Computed values

lead titanate (PbTiO3) in Pm-3m, cubic, under an applied pressure of 5 GPa
functional: GGA-PBEsol
K0: 213 GPa
experimental value: PbTiO3 (tetragonal perovskite, P4mm) at ambient pressure: bulk modulus 88 GPa (single crystal, Brillouin light scattering)

Cu2BrI in Pmc21, orthorhombic
functional: GGA-PBE
K0: 40 GPa

MgCo4O5 in I-4, tetragonal
functional: MACE-MPA-0 (machine-learned potential)
K0: 160 GPa

TiAs in Fm-3m
functional: PET-OMat-S (machine-learned potential)
K0: 116 GPa

zinc-blende CdTe in F-43m
functional: bond-order (force field)
K0: 37 GPa
experimental value: bulk modulus 42 GPa (cubic ZnS type, mean cation polyhedral modulus, equals crystal's by symmetry)

wurtzite mercury selenide in P63mc, hexagonal
functional: DFT-LDA
K0: 57 GPa
experimental value: HgSe (F-43m): bulk modulus 51.66 GPa (ultrasonic elastic constants)

rock-salt SnTe in Fm-3m
functional: r²SCAN
K0: 44 GPa
experimental value: bulk modulus 45.7 GPa (cubic, single crystal, 80 K, from single-crystal elastic constants)

h-BN in P63/mmc, started as P63/mmc
functional: vdW-DF-C09
K0: 164 GPa
experimental value: bulk modulus 36.5 GPa (hexagonal (graphite-like), 300 K)